Simulation summary

Calculations on a nanosheet of Pd1 S3 Se3 Ta2 (in-plane uniaxial ε = +4.8%, ⊥ shortest lattice translation) with PBE yield a unit cell dimension a of 3.310 Å, a unit-cell edge length b of 19.58 Å, an average nearest-neighbor distance ⟨d_NN⟩ of 2.483 Å, a vertical height h between the lowest and highest atoms of 3.668 Å, a shortest Se–neighbor distance in the first coordination shell of 2.500 Å and a longest Se bond length in the first coordination shell of 3.457 Å. Calculations on tetragonal Au4 Cl1 N1 (I-4m2, No. 119) with r2SCAN yield a unit cell dimension a of 7.088 Å, a c of 4.437 Å, a mass density of 12.47 g/cm3 and an average nearest-neighbor distance ⟨d_NN⟩ of 2.211 Å. With PBEsol, we obtain for monoclinic Mg1 N4 Si2 Zn1 (P2_1, No. 4) (under biaxial strain of -0.75% in the (001) plane) a unit cell dimension a of 5.213 Å, a unit-cell edge length b of 4.983 Å, a c of 6.386 Å, a mass density of 4.041 g/cm3, an average nearest-neighbor distance ⟨d_NN⟩ of 1.816 Å and a shortest Zn–neighbor distance in the first coordination shell of 2.027 Å. In experiments on unstrained LiFe6Ge4 (monoclinic, C2/m), the density is 7.1 g/cm³ (directly measured, not X-ray density). In experiments on unstrained LiFe6Ge4 (R-3m), a = 5.045, c = 19.66 Å (diffraction). With PBEsol, we obtain for LiFe6Ge4 (R-3m) (+1.5% biaxial strain in the (0001) plane) a unit cell dimension a of 5.035 Å, a c of 19.00 Å, a mass density of 7.555 g/cm3, an average nearest-neighbor distance ⟨d_NN⟩ of 2.435 Å, a shortest Li–neighbor distance in the first coordination shell of 2.414 Å and a longest Li bond length in the first coordination shell of 2.414 Å. With PBE+U, we obtain for tetragonal Cd1 Fe6 O8 (I4/m, No. 87) a unit cell dimension a of 6.157 Å and a c of 8.855 Å. Calculations on BaSrGa8 (C2/m) (-1% uniaxial strain along [100]) with PBE yield a unit cell dimension a of 11.63 Å, a unit-cell edge length b of 4.654 Å, a c of 9.041 Å, a mass density of 5.742 g/cm3, an average nearest-neighbor distance ⟨d_NN⟩ of 2.789 Å and a shortest Ba–neighbor distance in the first coordination shell of 3.502 Å. Experimentally, Ti2CS (P63/mmc) has a = 3.216, c = 11.22 Å (211 MAX phase) and a density of 4.62 g/cm³ (theoretical density from lattice parameters). With PBE, we obtain for Ti2CS MAX phase a unit cell dimension a of 3.204 Å, a c of 11.26 Å, a mass density of 4.637 g/cm3, an average nearest-neighbor distance ⟨d_NN⟩ of 2.248 Å, a shortest S–neighbor distance in the first coordination shell of 2.512 Å and a longest S bond length in the first coordination shell of 2.512 Å. Calculations on monoclinic Hf5 S6 Se2 Te2 (Cm, No. 8) with PBE+D3(BJ) yield a unit cell dimension a of 21.88 Å, a unit-cell edge length b of 3.671 Å, a c of 9.219 Å, a mass density of 6.917 g/cm3, an average nearest-neighbor distance ⟨d_NN⟩ of 2.585 Å and a conventional-cell β of 103.8 deg. Calculations on monoclinic C4 Hf1 Ta3 (C2/m, No. 12) with r2SCAN yield a unit cell dimension a of 10.57 Å, a unit-cell edge length b of 3.184 Å, a c of 5.513 Å, a mass density of 13.99 g/cm3, an average nearest-neighbor distance ⟨d_NN⟩ of 2.237 Å and a conventional-cell β of 100.0 deg. Calculations on trigonal C1 Mo3 N3 Ti1 (P3m1, No. 156) with r2SCAN yield a unit cell dimension a of 2.876 Å, a c of 11.21 Å, a mass density of 8.059 g/cm3, an average nearest-neighbor distance ⟨d_NN⟩ of 2.156 Å, a shortest Mo–neighbor distance in the first coordination shell of 2.137 Å and a longest Mo bond length in the first coordination shell of 2.248 Å. With PBEsol, we obtain for monoclinic Co1 Cu1 Ni2 (P2/m, No. 10) a unit cell dimension a of 4.298 Å, a unit-cell edge length b of 2.442 Å, a c of 4.319 Å, a mass density of 9.385 g/cm3, an average nearest-neighbor distance ⟨d_NN⟩ of 2.442 Å and a conventional-cell β of 110.6 deg. Calculations on rhombohedral Cr1 Ge4 Mn3 (R3, No. 146) with PBE yield a unit cell dimension a of 6.736 Å, a c of 8.258 Å, a mass density of 7.788 g/cm3, an average nearest-neighbor distance ⟨d_NN⟩ of 2.423 Å, a shortest Cr–neighbor distance in the first coordination shell of 2.417 Å and a longest Cr bond length in the first coordination shell of 2.932 Å.